DFT results

D022-TiGa3 in I4/mmm
functional: DFT (r2SCAN)
calculated band-gap energy: 0.00 eV
lab value: band gap 0 eV (tetragonal, a metal, no gap)

tetragonal Ba₃GaSbO₇ in I4mm
functional: hybrid DFT (HSE06)
calculated band-gap energy: 2.89 eV

tetragonal lithium metaborate
functional: hybrid DFT (HSE06)
calculated band-gap energy: 9.20 eV
lab value: LiBO2 (P21/c): optical gap 7.56 eV (vacuum-UV transmission cutoff)

1:2 ordered perovskite barium magnesium niobate
functional: DD-RSH-CAM with spin-orbit coupling
calculated band-gap energy: 5.36 eV